rhombohedral PbZn3STe3 in R3m, #160 was studied in MACE-MPA-0 (machine-learned potential), where its volume per atom equals 31 A^3/atom.
Within PET-OMat-S (machine-learned potential), cubic MgHfIrAl in F-43m, #216 is found to have a volume per atom of 17 A^3/atom.
Nb2CSb MAX phase was studied in MS1, where its volume per atom equals 16 A^3/atom.
Ga4AlAs5 in I-4m2 was studied in DFT-r2SCAN, where its volume per atom equals 23 A^3/atom.
Measurements on Ge (Fd-3m) at ambient pressure find a volume of 22.64 Å³/atom (298 K, diffraction). diamond-cubic Ge in Fd-3m (at 2 GPa) was studied in PET-OMAD-S (machine-learned potential), where its volume per atom equals 22 A^3/atom.
orthorhombic CsPS3 in Immm, #71 was studied in DFT-r2SCAN, where its volume per atom equals 32 A^3/atom.
Within PBE0, monoclinic Ba2SrIn2P4 in C2/m, #12 is found to have a volume per atom of 28 A^3/atom.
Within vdW-DF3-opt1, hexagonal YAlSn in P-6m2, #187 is found to have a volume per atom of 23 A^3/atom.